{"compound": "CrHfWN3", "space_group": "P3m1", "method": "r²SCAN+rVV10", "mean density of states in a window of roughly ±0.2 eV centred on EF [states/eV per atom]": 0.424}
{"compound": "MAX-phase CGaV2", "method": "LDA", "mean density of states in a window of roughly ±0.2 eV centred on EF [states/eV per atom]": 0.556}
{"compound": "TiV2Ru", "space_group": "Immm", "method": "PBEsol", "electrical resistivity at 300 K [uOhm cm]": 9}
{"compound": "AsBaISr", "space_group": "R3m", "system": "-0.8% biaxial strain in the (11-20) plane", "method": "r2SCAN", "remark": "without LO-TO splitting", "highest optical phonon frequency at Γ [cm⁻¹]": 149}
{"compound": "Zn2Sb2O7", "space_group": "C2/m", "method": "r2SCAN", "volume per atom [Å3/atom]": 14}
{"compound": "AlN3Sc2", "space_group": "Immm", "method": "PBEsol0", "volume per atom [Å3/atom]": 10}
{"compound": "SrHN", "space_group": "I4mm", "method": "SCAN", "E_form [eV per atom]": -0.8}
{"compound": "SrCd5Se6", "space_group": "C2/m", "method": "MS-B86bl", "volume per atom [Å3/atom]": 25}
{"compound": "AcRb2Te4Y", "space_group": "P2/m", "method": "r2SCAN", "remark": "doubtful", "CBM effective mass [m_e]": 0.52}
{"compound": "MoNb3", "space_group": "Cmcm", "method": "PBEsol", "ΘD (elastic) [K]": 278.4, "experimental value": "MoNb3 (alloy, Im-3m): Debye temperature = 305 K (calorimetric, low-temperature specific heat)"}
{"compound": "F6Ge4S", "space_group": "R3", "method": "r²SCAN+D3(BJ)", "frequency of the lowest Γ-point optical mode (negative values denote imaginary frequencies) [cm⁻¹]": 64.47}
{"compound": "Ba2BiKO5", "space_group": "Immm", "system": "-1% biaxial strain in the (010) plane", "method": "PBEsol", "computed energy band gap [eV]": 1.7}